Computed values

At the r²SCAN+SOC level, CsRbGeF4Br2 (I-4m2, No. 119) shows a mean atomic volume of 27.0 Å^3/atom. According to GGA-PBEsol, ordered SnS0.2Se0.4Te0.4 (R3m, No. 160) has a mean atomic volume of 27.5 Å^3/atom. According to DFT-LDA, Ga3Al3P5As (P3m1, No. 156) has a mean atomic volume of 20.4 Å^3/atom. At the r²SCAN level, TiSiO4 (Pmc2_1, No. 26) shows a mean atomic volume of 13.3 Å^3/atom. According to r²SCAN, ordered GeS0.2Se0.6Te0.2 (R3m, No. 160) ((0001) in-plane biaxial strain of +1%) has a mean atomic volume of 24.1 Å^3/atom. At the r²SCAN+rVV10 level, SrRhSb (P6_3/mmc, No. 194) shows a mean atomic volume of 26.3 Å^3/atom. According to MACE-MPA-0 (machine-learned potential), ZrWMo2 (Fm-3m, No. 225) has a mean atomic volume of 17.1 Å^3/atom. According to r²SCAN, KNa2BiO4 (I-42m, No. 121) has a mean atomic volume of 16.8 Å^3/atom. At the optB88-vdW level, Ta2Al3Pb (Fmmm, No. 69) shows a mean atomic volume of 22.7 Å^3/atom. At the r²SCAN level, Hf5W (P4/mmm, No. 123) shows a mean atomic volume of 21.1 Å^3/atom. At the r²SCAN+rVV10 level, ordered Mg0.2Zn0.8Se0.6Te0.4 (R3m, No. 160) shows a mean atomic volume of 25.5 Å^3/atom. At the GGA-PBEsol level, Ga2SbTe4 (I4/m, No. 87) shows a mean atomic volume of 29.8 Å^3/atom. According to BEEF-vdW, CoNiB2 (Amm2, No. 38) (under an applied pressure of 4 GPa) has a mean atomic volume of 7.9 Å^3/atom. According to DFT-LDA, ZnTiN2 (P3m1, No. 156) has a mean atomic volume of 10.1 Å^3/atom. According to GGA-PBEsol, BeZnTe2 (P3m1) (-2.25% biaxial strain in the (0001) plane) has a mean atomic volume of 24.1 Å^3/atom. According to r²SCAN, B3GaP4 (P3m1, No. 156) has a mean atomic volume of 13.6 Å^3/atom. According to PET-OMAD-S (machine-learned potential), normal spinel Mg2SnO4 has a mean atomic volume of 11.3 Å^3/atom. According to HSE12s, Ta2W2Ti (I4mm) has a mean atomic volume of 16.8 Å^3/atom. At the r²SCAN level, Fr2Na3I3Cl2 (Cm, No. 8) shows a mean atomic volume of 39.2 Å^3/atom. At the PET-OMat-S (machine-learned potential) level, HgP2 (Pna2_1, No. 33) (-1.5% [001] uniaxial strain) shows a mean atomic volume of 23.7 Å^3/atom. At the DFT-LDA level, Sc3Se (Cmcm) shows a mean atomic volume of 19.7 Å^3/atom. At the GGA-PBEsol level, Ga3AlBP5 (R3m, No. 160) shows a mean atomic volume of 18.5 Å^3/atom. At the GGA-PBEsol level, Ge5Sn (P2_1, No. 4) shows a mean atomic volume of 21.8 Å^3/atom. According to PET-MAD-S 1.6 (machine-learned potential), CuInW2O8 (C2/c, No. 15) has a mean atomic volume of 11.6 Å^3/atom. In the lab, CuInW2O8 (C2/c) shows a volume of 11.68 Å³/atom (diffraction).